compound & symmetry & system & expt. & method & remark & result \\
\hline
rhombohedral lithium hexafluorophosphate & No. 148 & +3% biaxial strain in the (0001) plane, other dimensions held & - & PBE+D4 & - & E$_{strain}$ 0.713 meV/atom; mean in-plane stress σ$_{∥}$ (positive = tensile) 1.142 GPa \\
tetragonal RuCoSi$_{2}$ & No. 123 & at 6 GPa & - & DFT (PBEsol) & - & unit cell dimension a 2.853 Å; c-axis lattice parameter 5.485 Å; crystallographic density D$_{x}$ 8.037 g/cc; mean nearest-neighbor separation 2.415 Å; minimum first-shell distance around Ru 2.492 Å; first-shell Ru bond distance (max.) 2.853 Å \\
CaF2 & Fm-3m & -0.5% biaxial strain in the (001) plane & unstrained CaF2 (Fm-3m): smallest direct gap 12.1 eV (far-UV reflectance) & HSE06@PBE & - & computed lowest direct bandgap 9.509 eV \\
2H-tungsten diselenide & - & +2% biaxial strain in the (0001) plane, other dimensions held & WSe2 (P63/mmc): band gap 1.2 eV (n-type) & PBE0 & - & computed VBM–CBM gap 2.0 eV \\
rhombohedral Hf$_{2}$Nb$_{2}$MoC$_{5}$ & No. 166 & - & - & DFT-LDA & - & formation energy per atom -0.7 eV/atom \\
tetragonal calcium ruthenium trioxide & No. 140 & - & - & revTPSS & - & magnetization M 0.1 μ_B/atom \\
ZnSnO2 & P4mm & on the lattice of CdSnO2 & - & PBE+D3 & - & hole effective mass m$_{h}$* harmonically averaged over directions 1.213 m_0 \\
calcite-type vanadium borate & - & - & - & HSEsol & - & largest single-site spin moment (m$_{max}$) 1.576 μB \\
monoclinic InGaAlP$_{3}$ & No. 8 & -4.5% uniaxial strain along [010] & - & DFT (PBE) & - & hole effective mass m$_{h}$* harmonically averaged over directions 0.251 m_0; E$_{strain}$ 17.16 meV/atom; stress along the uniaxial loading direction (positive for tension) -5.470 GPa \\
rhombohedral bismuth telluride & No. 166 & - & band gap 0.15 eV (rhombohedral tetradymite, spectroscopy) & PBE+D3 & - & computed VBM–CBM gap 0.2 eV \\
tetragonal HfZr$_{2}$TiO$_{8}$ & No. 82 & - & - & HSE06 hybrid DFT & - & computed lowest direct bandgap 5.185 eV \\
trigonal ordered Si$_{0.5}$Ge$_{0.25}$Sn$_{0.25}$ & No. 156 & - & - & DFT (PBE) & - & unit cell dimension a 4.063 Å; c-axis lattice parameter 13.72 Å; crystallographic density D$_{x}$ 4.191 g/cc; mean nearest-neighbor separation 2.485 Å \\
WSSe & - & sheet, -1% biaxial strain in its plane & - & SCAN & doubtful & electron affinity (EA) 4.0 eV \\
rhombohedral MgZn$_{4}$S$_{4}$Se & No. 160 & +4.5% uniaxial strain along [0001] & - & DFT (PBE) & - & average strain perpendicular to the loading direction -0.988 % \\
tetragonal NaLaRu$_{2}$O$_{6}$ & No. 121 & - & - & DFT (PBE) & - & formation energy per atom -1.7 eV/atom \\
monoclinic In$_{3}$Ga$_{2}$Al$_{3}$P$_{8}$ & No. 8 & -0.75% biaxial strain in the (001) plane & - & DFT (PBEsol) & - & computed VBM–CBM gap 1.2 eV \\
Y3TlZnP4 & P-43m & - & - & DFT (PBE) & - & computed lowest direct bandgap 1.807 eV \\
hexagonal Be$_{3}$AlPBi$_{2}$ & No. 187 & at 4 GPa & - & RPBE & - & electronic density of states near the Fermi level (within about 0.2 eV) 0.227 states/eV per atom \\
orthorhombic CsGeI$_{2}$Br & No. 47 & -1% biaxial strain in the (001) plane & - & DFT (PBEsol) & - & hole effective mass m$_{h}$* harmonically averaged over directions 0.274 m_0; E$_{strain}$ 1.195 meV/atom; mean in-plane stress σ$_{∥}$ (positive = tensile) -0.479 GPa \\
cubic lithium arsenide & No. 221 & - & - & DFT (PBE) & - & electronic density of states near the Fermi level (within about 0.2 eV) 0.466 states/eV per atom; isotropic shear modulus μ (Hill approximation) 19.35 GPa; Hill Young's modulus E$_{H}$ 49.16 GPa; stiffness matrix element C11 53.93 GPa; stiffness matrix element C12 26.54 GPa; stiffness matrix element C44 24.39 GPa \\
AgMnMoO4 & Imma & - & - & PBE+U & - & V/N 14 Å³ per atom \\
orthorhombic CuAl$_{5}$ & No. 59 & - & - & r2SCAN meta-GGA & - & V/N 15 Å³ per atom \\
CdZn3Se4 & P3m1 & - & - & DFT (PBE) & - & lowest optical phonon frequency at Γ (imaginary shown as negative) 33.80 cm-1 \\
hexagonal niobium diselenide & No. 194 & at 2 GPa & NbSe2 (P63/mmc) at ambient pressure: band gap 0 eV (a metal, no gap) & GFN1-xTB (tight binding) & - & computed VBM–CBM gap 0.0 eV \\
cubic Li$_{2}$PdIn & No. 216 & -1% uniaxial strain along [111] & - & DFT (PBEsol) & - & D(E$_{F}$) 0.381 states/eV per atom; average Fermi velocity 8.697 10⁵ m/s \\
KLiTaNbO6 & R3 & - & - & HSE06@PBE & - & computed VBM–CBM gap 4.4 eV \\
tetragonal SrAl$_{2}$ZrO$_{6}$ & No. 123 & at 2 GPa & - & HSE06@PBE & - & computed lowest direct bandgap 4.317 eV \\
orthorhombic TiWAl & No. 42 & -2.4% uniaxial strain along [010], other dimensions held & - & PET-MAD-S 1.6 (machine-learned potential) & - & E$_{strain}$ 8.740 meV/atom; stress along the uniaxial loading direction (positive for tension) -7.427 GPa \\
hexagonal AgAl & No. 187 & - & AgAl (R-3m): volume 17.18 Å³/atom (diffraction) & DFT (PBEsol) & - & V/N 16 Å³ per atom \\
rhombohedral ordered Hg$_{0.5}$Zn$_{0.5}$Te & No. 166 & - & - & DFT (PBEsol) & - & electronic density of states near the Fermi level (within about 0.2 eV) 0.570 states/eV per atom; average Fermi velocity 6.738 10⁵ m/s \\
hexagonal Ag$_{3}$Cd & No. 194 & - & - & TPSS & doubtful & electronic density of states near the Fermi level (within about 0.2 eV) 0.217 states/eV per atom \\
trigonal NiPtAl$_{3}$ & No. 156 & - & - & SevenNet-l3i5 (machine-learned potential) & - & formation energy per atom -0.8 eV/atom \\